BeZn7Te8 [Amm2]
functional: DFT-HSE06
formation energy: -0.60 eV per atom

CaMgAl [P-62m]
functional: DFT-PBEsol
formation energy: -0.17 eV per atom

Cu2STe [I-42d]
functional: SevenNet-0 (machine-learned potential)
remark: doubtful: it relaxed to a cell whose proportions differ from the given one's by over 8%
formation energy: -0.12 eV per atom

CoNi2Se4 [C2/m]
functional: MACE-MPA-0 (machine-learned potential)
formation energy: -0.28 eV per atom

MnBiSe2Br [Pnma]
functional: r2SCAN+rVV10
remark: not the ground state; doubtful: it includes the strain energy of another functional's geometry
formation energy: -0.84 eV per atom

TiSnPtS4Se2 [Cm]
functional: r2SCAN+D3(BJ)
formation energy: -0.80 eV per atom

SnPtO4 [Cmmm]
functional: SevenNet-0 (machine-learned potential)
formation energy: -1.05 eV per atom

Ta3NbIr5 [Imm2]
functional: DFT-r2SCAN
formation energy: -0.62 eV per atom

AuIn8 [I4/mmm]
functional: PET-MAD-S 1.6 (machine-learned potential)
formation energy: -0.01 eV per atom

Pb2Sn4S3Se3 [P2/m]
functional: DFT (LDA)
remark: doubtful: it includes the strain energy of another functional's geometry
formation energy: -0.45 eV per atom

Ta5Mn4Rh [P4/mmm]
functional: r2SCAN+rVV10
remark: doubtful: it includes the strain energy of another functional's geometry
formation energy: -0.20 eV per atom

Li4MgZnCd2As4 [I-42m]
functional: PET-MAD-S 1.6 (machine-learned potential)
formation energy: -0.68 eV per atom

MnSn2O2Cl2 [C2/m]
functional: DFT-r2SCAN
remark: not the ground state; doubtful: it includes the strain energy of another functional's geometry
formation energy: -1.50 eV per atom

WMoS3Se [Pmc21], nanosheet, thickness 1 layer
functional: PET-MAD-S 1.6+D3(BJ) (machine-learned potential)
formation energy: -0.86 eV per atom

MgZn4O5 [Immm]
functional: r2SCAN+D3(BJ)
formation energy: -1.86 eV per atom

CrRuIrGa [F-43m]
functional: DFT-r2SCAN
remark: not the ground state
formation energy: -0.38 eV per atom

Hf2VTa6C6 [Immm]
functional: MS-PBEl
remark: doubtful: it includes the strain energy of another functional's geometry
formation energy: -0.59 eV per atom

In2SnBr2I2 [C2/m]
functional: r2SCAN+rVV10+SOC
remark: doubtful: it includes the strain energy of another functional's geometry
formation energy: -0.80 eV per atom

TiNi4Cu3 [I4/mmm]
functional: DFT-PBEsol
formation energy: -0.18 eV per atom

Hf2Zr2N3 [C2/m]
functional: r2SCAN+D3(BJ)-ATM
formation energy: -1.74 eV per atom

Lu2ZrTiO7 [Imma]
functional: MACE-MPA-0 (machine-learned potential)
formation energy: -3.54 eV per atom

Sc5SiS5 [C2/m]
functional: DFT-PBEsol
formation energy: -1.79 eV per atom

spinel CdAl2O4
functional: DFT (LDA)
formation energy: -2.78 eV per atom
experiment: formation enthalpy = -1917 kJ/mol (298 K, Kubaschewski's thermochemical tables)

Be2Ag4SiGeTe8 [Amm2]
functional: BEEF-vdW
formation energy: -0.07 eV per atom